First-principles data

compound; symmetry; functional; remark; result; experiment
NaBeH3 perovskite; -; r2SCAN; -; calculated direct band gap 4.46 eV; -
orthorhombic Mg2BeSe3; Cmc21; HSE06; -; calculated direct band gap 3.95 eV; -
TlSbP2S6; P21; HSEsol; -; "calculated direct band gap 2.70 eV; calculated fundamental gap including spin–orbit effects 2.56 eV; density ρ 3.99 g/cm3; signed distance to the hull of all other phases (positive above) -12 meV per atom"; band gap = 2.34 eV (powder, diffuse reflectance)
monoclinic KPrI6; P2/m; r2SCAN+rVV10; 4f levels left out; calculated direct band gap 1.74 eV; -
monoclinic TaSbO4; C2/c; HSE06; -; calculated direct band gap 3.55 eV; TaSbO4 (Pna21): band gap = 3.7 eV (powder, diffuse reflectance)
trigonal Mg2ZnP2; P3m1; LAK; -; calculated direct band gap 2.30 eV; -
Sr2MnRuO6; I4/m; HSE06; -; "calculated direct band gap 1.18 eV; density ρ 5.95 g/cm3"; -
rhombohedral Li6SrNiO6; R-3m; PBE; -; calculated direct band gap 1.28 eV; -
tetragonal ordered Hg0.5Cd0.5S; P-4m2; HSE06; -; calculated direct band gap 1.19 eV; -
tetragonal NaAgGa2O4; I-4; r2SCANh; -; "calculated direct band gap 2.58 eV; density ρ 5.27 g/cm3; signed distance to the hull of all other phases (positive above) 42 meV per atom"; -
triclinic TlTeF5; P1; HSE06; -; calculated direct band gap 6.42 eV; -
Hg4O2BrF; C2; HSE06; -; calculated direct band gap 2.81 eV; -
monoclinic potassium hexabromorhenate; P21/c; r2SCAN+rVV10; -; calculated direct band gap 1.87 eV; -
tetragonal AgBa2NbO6; I4/m; HSE06; -; calculated direct band gap 0.79 eV; -
orthorhombic Zr3Rh2IrBi3; Imm2; HSE06; -; calculated direct band gap 1.52 eV; -
K3NaSn2O6; C2/m; r2SCANh; -; "calculated direct band gap 4.44 eV; calculated fundamental gap including spin–orbit effects 4.27 eV; density ρ 4.68 g/cm3; signed distance to the hull of all other phases (positive above) -28 meV per atom"; -
triclinic BeAl2VO6; P-1; r2SCAN+U; -; calculated direct band gap 1.54 eV; -
PbLu2F8; P-1; HSE06; -; "calculated direct band gap 6.75 eV; calculated fundamental gap including spin–orbit effects 6.23 eV; density ρ 8.06 g/cm3; signed distance to the hull of all other phases (positive above) 70 meV per atom"; -
monoclinic Hf2SnO6; P21/c; r2SCANh; -; calculated direct band gap 4.76 eV; -
LiFeO2; I-42d; r2SCAN+U; -; calculated direct band gap 3.57 eV; -
hexagonal lithium orthotantalate; P63mc; HSE06; -; "calculated direct band gap 7.10 eV; density ρ 4.92 g/cm3"; Li3TaO4 (alloy, Fm-3m): smallest direct gap = 4.95 eV (diffuse reflectance)
tetragonal CsAl(CN2)2; I-42d; HSE06; -; calculated direct band gap 5.05 eV; -
tetragonal NaLaS4; P4/nbm; r2SCANh; -; "calculated direct band gap 2.66 eV; density ρ 3.55 g/cm3"; -
monoclinic BaLuF5; C2/c; PBE; -; calculated direct band gap 7.00 eV; -
monoclinic iron(II) chromate; P2/c; r2SCAN; -; calculated direct band gap 0.60 eV; -
monoclinic Cu2MnTe2; C2/c; HSE06; -; calculated direct band gap 0.97 eV; -
orthorhombic Au2ThCl6; Ibam; HSE06; -; calculated direct band gap 3.29 eV; -
tetragonal Fe2O(PO4); I41md; HSE06; -; "calculated direct band gap 1.36 eV; density ρ 4.13 g/cm3"; Fe2O(PO4) (Pnma): density = 4.18 g/cm³ (single crystal, direct density measurement)
orthorhombic RbLiHfO3; Cmcm; r2SCANh; -; "calculated direct band gap 5.96 eV; density ρ 6.02 g/cm3; signed distance to the hull of all other phases (positive above) 69 meV per atom"; -
cubic barium samarium niobate; Fm-3m; r2SCANh; 4f levels left out; calculated direct band gap 4.35 eV; -
orthorhombic LiNdO2; Pmmn; r2SCAN; 4f levels left out; calculated direct band gap 2.98 eV; -
rhombohedral platinum(II) iodide; R-3; r2SCAN+D4; -; calculated direct band gap 1.19 eV; -